Within DFT (PBE), a neutral Fe-on-Mg antisite in SrMg2FeH8 (space group P-3m1) (36-atom cell) is found to have a mean outward NN displacement Δr around the defect of -0.182 angstrom and a maximum host-atom displacement of 0.182 angstrom.

Within DFT (PBEsol), a slab cut parallel to the (110) plane of CuPtHf₂ (thickness ~9 Å, Mn replacing the outermost Cu atoms) is found to have a density of states N(E) averaged over approximately EF ± 0.2 eV of 0.820 states/eV per atom.

Within DFT (PBE), VC (space group Immm) is found to have a density of states N(E) averaged over approximately EF ± 0.4 eV of 0.569 states/eV per atom, an intraband plasma frequency ωp (isotropic average) of 6.069 eV and a (ρλ)_avg over directions of 6.442 10⁻¹⁶ Ω m².

Within r2SCAN meta-GGA, Cl substituting for S in CoSbS (space group P213) (1 in 8) is found to have a ΔE_sub of 1.00 eV.

C_{N} in ordered Sc₀.₂₅In₀.₇₅N (space group P4̄3m) (1 in every 16 substituted) was studied in DFT-LDA, where its total magnetization of the cell equals 1 μB and its max. atomic spin moment ms equals 0.645 μB.

Within optB88-vdW, a freestanding sheet of ReMo₂S₅Se (space group Cm) (1-layer slab) is found to have a computed band gap of 0.00 eV.

Within DFT (PBE), V_{Ga}× (site 3 of 3) in Al₂Ga₃ScN₆ (space group Cm) (36-atom host supercell) (remark: doubtful) is found to have a total magnetization of the cell of 3 μB.

Within DFT (PBE), the Ga₆P₃Sb₂As (100) surface (space group C2) (12.3 Å thick) is found to have a valence band maximum below the vacuum level of 4.86 eV.

Within DFT (PBEsol), LuYLa₂O₆ (space group P3m1) is found to have a formation energy per atom of -3.53 eV/atom.

Within DFT (PBEsol), Ru_{Ta} in ferroelectric TaLiO₃ (space group R3c) (1 in every 8 substituted) is found to have a cell parameter a of 5.127 angstrom, a unit-cell edge length c of 13.71 angstrom, a mean dopant-site bond length (CN = 6) of 1.951 angstrom and a ΔV_atom/V_atom of -0.883 %.

A freestanding sheet of TaHfS₂Te₂ (space group P2/m) (1-layer slab) was studied in MACE-MPA-0 (machine-learned potential) (remark: doubtful: it includes the strain energy of another functional's geometry), where its formation energy per atom equals -0.93 eV/atom.

the FeCo (110) surface (space group Pm3̄m) (7.9 Å thick) was studied in DFT (PBEsol), where its vacuum work function equals 4.99 eV.

ordered W₀.₅Mo₀.₅Te₂ (space group Pmma) was studied in rev-vdW-DF2 (remark: doubtful), where its me* equals 0.49 m_0.

the VS (001) surface (space group Pnma) (5.7 Å thick) was studied in PET-OMat-S (machine-learned potential), where its surface formation energy equals 0.75 J m-2.

Within PBE0, a neutral Si vacancy (site 2 of 2) in TiSiC2 (space group P3m1) (under -1.5% of biaxial strain in the (0001) plane (on the ordered crystal's own axes), 32-atom cell) (remark: doubtful: the cell, or its vacuum, may be too small for this result) is found to have a computed widest DOS gap near the Fermi level EF of 2.295 eV and a computed highest occupied to lowest unoccupied eigenvalue gap of 2.295 eV.

Within SevenNet-l3i5 (machine-learned potential), SnGe₂Se₃ (space group Cm) is found to have an atomic volume of 25.8 Å^3/atom.

AgMg (space group R3̄m) was studied in DFT-LDA, where its cell parameter a equals 2.981 angstrom and its unit-cell edge length c equals 13.54 angstrom.

The (001) surface of B20 MnSi (space group P213) (4.5 Å film) was studied in DFT (PBE), where its density of states N(E) averaged over approximately EF ± 0.2 eV equals 0.629 states/eV per atom, its spin polarization ratio near the Fermi energy equals -18.70 % and its max. atomic spin moment ms equals 2.799 μB.

Ta_{Hf} in ordered Hf₀.₂₅Ti₀.₇₅ (space group P4/mmm) (1 in every 8 substituted) was studied in DFT-LDA, where its density of states N(E) averaged over approximately EF ± 0.4 eV equals 1.714 states/eV per atom.

Within rVV10, the (111) surface of AuCu3-type YIn3 (space group Pm-3m) (10.5 Å film) (remark: doubtful) is found to have a density of states N(E) averaged over approximately EF ± 0.2 eV of 0.549 states/eV per atom.

In experiments on MoSi2 (P6222), a = 4.605 Å (CrSi2 type (C40), high-temperature) and the density is 6.32 g/cm³ (β, CrSi2 type). Within DFT (PBE), beta-MoSi2 (space group P6222) is found to have a cell parameter a of 4.618 angstrom, a unit-cell edge length c of 6.613 angstrom, a ρ of 6.206 g cm⁻³, an average nearest-neighbour interatomic distance of 2.571 angstrom and a minimum interatomic distance of 2.565 angstrom.

A freestanding sheet of ordered SnSe₀.₇₅S₁.₂₅ (space group Cm) (2-layer) was studied in PBE+D3 (remark: doubtful), where its CBM depth below vacuum equals 5.34 eV.

Measurements on K2S (Fm-3m) find a volume of 33.65 Å³/atom (diffraction). antifluorite K₂S was studied in DFT-LDA, where its atomic volume equals 30.7 Å^3/atom.

Within DFT (PBE), a freestanding sheet of Ti₂N₂ClBr (remark: doubtful) is found to have a CBM depth below vacuum of 5.61 eV.